We ran PBE+D3 on CsIO3 (R3m) and found that its lattice constant a is 6.617 Å and its lattice constant c is 8.196 Å. As measured, CsIO3 (R3m) has a = 6.605 Å.